Computed values

PET-MAD-S 1.6 (machine-learned potential) gives rhombohedral indium phosphide (R-3m) a volume of 25.8 Å³/atom. In the lab, InP (F-43m) shows a volume of 25.41 Å³/atom (diffraction).

DFT (PBE) gives cubic SrSnTi₂O₆ (Fm-3m) a volume of 12.3 Å³/atom.

DFT (PBE) predicts that rhombohedral magnesium aluminate (R3m) ((0001) biaxial strain, ε = -1.5%) has a strain normal to the (0001) plane of 0.741 %.

DFT-LDA gives orthorhombic YScAl₂N₄ (Pmm2) (-1.5% strain applied along the [100] axis) a volume of 10.3 Å³/atom.

DFT-LDA predicts that cubic Mn₃Ga (Fm-3m) (+4.5% strain applied along the [110] axis) has a density of states within about 0.2 eV of the Fermi level of 1.071 states/eV per atom, a mean Fermi velocity of 1.673 10⁵ m/s and a largest spin moment on one atom of 2.203 μB. In experiments on unstrained Mn3Ga (I4/mmm), the ordered moment is 2 μB (powder, for Mn, neutron diffraction).

DFT (PBE) predicts that rhombohedral Mn₂PF (R-3m) has a volume of 14.9 Å³/atom.

PET-OMat-S (machine-learned potential) predicts that In2GaSb3 (Imm2) (+3.6% uniaxial strain along [100]) has a volume of 34.8 Å³/atom.

rSCAN predicts that rhombohedral KNbS₃ (R3m) has a calculated band gap of 0.73 eV.